{"formula": "orthorhombic ordered RuCl0.5Br2.5", "sg": "Amm2, No. 38", "xc": "DFT (PBE)", "density of states within about 0.2 eV of the Fermi energy [states/eV per atom]": 0.725}
{"formula": "monoclinic Mn3PtCu2Al6", "sg": "P2/m, No. 10", "case": "under an applied pressure of 4.5 GPa", "xc": "DFT-LDA", "total magnetic moment per atom [μ_B/atom]": 0.5}
{"formula": "LiMnSnO4", "sg": "Pmc21", "case": "spins alternating (001) planes", "xc": "HSE03", "computed minimum direct band gap [eV]": 2.433, "highest spin moment of any atom [μB]": 3.767}
{"formula": "LaLuAl2O6", "sg": "I-42m", "case": "+2.4% uniaxial strain along [001]", "xc": "PET-OMAD-S (machine-learned potential)", "E(ε) − E(0) [meV per atom]": 4.520, "uniaxial stress σ (positive in tension) [GPa]": 5.658}
{"formula": "LaB6", "sg": "Pm-3m", "case": "at 7.5 GPa", "xc": "PET-MAD-S 1.6 (machine-learned potential)", "V/N [A^3/atom]": 10, "measured": "LaB6 (Pm-3m) at ambient pressure: volume 10.26 Å³/atom (diffraction)"}
{"formula": "trigonal GeSSe", "sg": "P3m1, No. 156", "xc": "PET-MAD-S 1.6+D3(BJ) (machine-learned potential)", "c44 [GPa]": 9.22}
{"formula": "hexagonal Y3NTe3", "sg": "P-62m, No. 189", "xc": "DFT-LDA", "remark": "doubtful: it includes the strain energy of another functional's geometry", "ΔHf [eV atom⁻¹]": -1.5}
{"formula": "tetragonal Li2MnFeO4", "sg": "I-4m2, No. 119", "case": "uniaxially strained by +1% along [110]", "xc": "DFT (PBE)", "average lateral strain [%]": -0.214}